{"formula": "GeCdZn2O4", "sg": "Pm", "xc": "DFT (PBEsol)", "density [g/cc]": 6.135, "mean nearest-neighbor separation [angstrom]": 1.961, "a-axis lattice constant [angstrom]": 5.387, "lattice constant b [angstrom]": 3.130, "cell length c [angstrom]": 6.186, "lattice angle β of the conventional cell [°]": 99.80}
{"formula": "GaAs", "sg": "P63/mmc", "case": "at 1.5 GPa", "xc": "HSE06 hybrid DFT", "calculated bandgap [eV]": 0.00, "experimental value": "GaAs (sphalerite, F-43m) at ambient pressure: band gap = 1.42 eV (298 K)"}
{"formula": "CuNaCl₂", "sg": "P4/mmm", "xc": "B3LYP", "calculated bandgap [eV]": 2.55}
{"formula": "Ga₃PtSm", "sg": "I4̄m2", "xc": "DFT (PBE)", "density [g/cc]": 9.363, "mean nearest-neighbor separation [angstrom]": 2.693, "a-axis lattice constant [angstrom]": 4.257, "cell length c [angstrom]": 10.86, "average distance from the Pt site to its 4 nearest neighbors [angstrom]": 2.577}
{"formula": "TiTaW2Co12", "sg": "Amm2", "xc": "EAM (force field)", "V/N [Å³ per atom]": 12.4}
{"formula": "zinc-blende InP", "sg": "F-43m", "xc": "PBE+D3(BJ)", "calculated smallest valence-to-conduction band gap at the same k-point [eV]": 0.643, "experimental value": "band gap = 1.35 eV (300 K)"}
{"formula": "PbSbAsO₆", "sg": "P312", "case": "(0001)-plane biaxial strain: +2%", "xc": "HSE06@PBE", "calculated bandgap [eV]": 2.79}
{"formula": "BiInNi₃", "sg": "P6̄m2", "xc": "DFT-LDA", "minimum optical phonon frequency ω_min at the Γ point (imaginary modes negative) [cm^-1]": 69.50}
{"formula": "WP₂", "sg": "I4/mmm", "case": "constrained to the WAs₂ lattice", "xc": "PBE+D3(BJ)", "near-Fermi-level density of states (DOS, window half-width ≈ 0.2 eV) [states/eV per atom]": 0.684, "Fermi velocity averaged over the Fermi surface [10⁵ m/s]": 5.058}
{"formula": "NbS₂", "case": "2D sheet, biaxial strain ε∥ = -1.5%", "xc": "GFN1-xTB (tight binding)", "near-Fermi-level density of states (DOS, window half-width ≈ 0.2 eV) [states/eV per atom]": 1.105, "strain energy [meV/atom]": 1.848, "mean normal membrane stress (tension positive) [N/m]": -0.825}
{"formula": "TiSi₃O₈", "sg": "C2", "xc": "HSE06 hybrid DFT", "calculated smallest valence-to-conduction band gap at the same k-point [eV]": 6.227}
{"formula": "CoCaSi₂O₆ pyroxene", "case": "under uniaxial strain of +1% in the [010] direction", "xc": "PBEsol+U", "maximum local spin moment [μB]": 2.658, "experimental value": "unstrained CoCaSi2O6 (C2/c): ordered moment = 3.3 μB (for Co, neutron powder diffraction)"}
{"formula": "InOCl", "case": "2D sheet", "xc": "DFT (PBEsol)", "calculated bandgap [eV]": 2.74}
{"formula": "4H-CdTe", "xc": "revPBE+D3", "orientationally averaged effective hole mass (harmonic average) [m₀]": 0.196, "experimental value": "CdTe (F-43m): hole mass = 0.63 m_e"}
{"formula": "RuNbN2", "sg": "I41/amd", "xc": "DFT-LDA", "calculated bandgap [eV]": 0.00}
{"formula": "AlB3N4", "sg": "Pmm2", "case": "at 6 GPa", "xc": "rev-vdW-DF2", "longest B bond length in the first coordination shell [angstrom]": 1.493, "volume change [%]": -10.02}
{"formula": "TiSiC₂", "sg": "P3m1", "case": "(112̄0)-plane biaxial strain: -0.5%", "xc": "DFT (PBEsol)", "remark": "doubtful: the k-points may have missed a band edge, or a crossing of bands", "electron effective mass [m₀]": 0.83}
{"formula": "2H-AlN", "xc": "r²SCAN+D4", "orientationally averaged effective hole mass (harmonic average) [m₀]": 0.684}
{"formula": "Ga₂In₂NAs₃", "sg": "Pm", "case": "(100)-plane biaxial strain: -0.5%", "xc": "DFT-LDA", "V/N [Å³ per atom]": 21.2}
{"formula": "Ti₂CaSrO₆", "sg": "I4̄2m", "xc": "BLYP", "remark": "doubtful: it includes the strain energy of another functional's geometry", "ΔEf [eV/atom]": -3.33}
{"formula": "cubic perovskite SnSrO₃", "case": "constrained to the CaSnO₃ lattice", "xc": "GW (G₀W₀@PBE)", "calculated bandgap [eV]": 3.65, "experimental value": "unstrained SnSrO3 (Pnma): band gap = 4.1 eV"}
{"formula": "Sn₄Ni₃", "sg": "C2/m", "case": "at p = 6 GPa", "xc": "DFT-LDA", "V/N [Å³ per atom]": 16.2, "experimental value": "Sn4Ni3 (C2/m) at ambient pressure: volume = 17.86 Å³/atom (diffraction)"}
{"formula": "CoFeLu₂C₂", "sg": "Pmmm", "xc": "DFT (PBEsol)", "remark": "without LO-TO splitting", "highest Γ-point phonon frequency [cm^-1]": 872}
{"formula": "Co₄Y₅Si₆", "sg": "Immm", "xc": "DFT (PBE)", "V/N [Å³ per atom]": 17.6}
{"formula": "Pb₄Au", "sg": "Ccce", "case": "sheared by +5.4% between the [100] and [001] axes", "xc": "r2SCAN meta-GGA", "near-Fermi-level density of states (DOS, window half-width ≈ 0.2 eV) [states/eV per atom]": 0.466}
{"formula": "GeSi₃", "sg": "Cm", "case": "under uniaxial strain of +0.5% in the [100] direction", "xc": "GFN1-xTB (tight binding)", "V/N [Å³ per atom]": 22.6}
{"formula": "SnSe2", "case": "sheet, +3% biaxial strain in its plane", "xc": "PET-OMAD-S (machine-learned potential)", "strain energy [meV/atom]": 16.43, "mean normal membrane stress (tension positive) [N/m]": 1.961}
{"formula": "Si", "sg": "C2/m", "case": "under uniaxial strain of +3.6% in the [100] direction", "xc": "Tersoff (force field)", "V/N [Å³ per atom]": 21.3, "experimental value": "unstrained Si (Fd-3m): volume = 20.02 Å³/atom (298 K, diffraction)"}
{"formula": "Al₈As₇Sb", "sg": "Pm", "case": "under uniaxial strain of +1.2% in the [010] direction", "xc": "DFT-LDA", "electron effective mass [m₀]": 0.14}
{"formula": "ScCuO₂", "sg": "P4/mmm", "xc": "DFT (PBE)", "near-Fermi-level density of states (DOS, window half-width ≈ 0.2 eV) [states/eV per atom]": 0.301, "Fermi velocity averaged over the Fermi surface [10⁵ m/s]": 5.095}
{"formula": "GeSi4C4Sn", "sg": "R3m", "case": "+1.6% biaxial strain in the (0001) plane", "xc": "DFT (PBE)", "a-axis lattice constant [angstrom]": 3.349, "cell length c [angstrom]": 42.21, "density [g/cc]": 4.274, "mean nearest-neighbor separation [angstrom]": 1.975, "shortest Si–neighbor distance in the first coordination shell [angstrom]": 1.851, "longest Si bond length in the first coordination shell [angstrom]": 2.021}
{"formula": "AlInScN₃", "sg": "Imm2", "case": "-1.5% [100] uniaxial strain, lateral dimensions fixed", "xc": "PET-OMat-S+D3(BJ) (machine-learned potential)", "strain energy [meV/atom]": 3.534, "σ_uniaxial (tensile > 0) [GPa]": -7.034}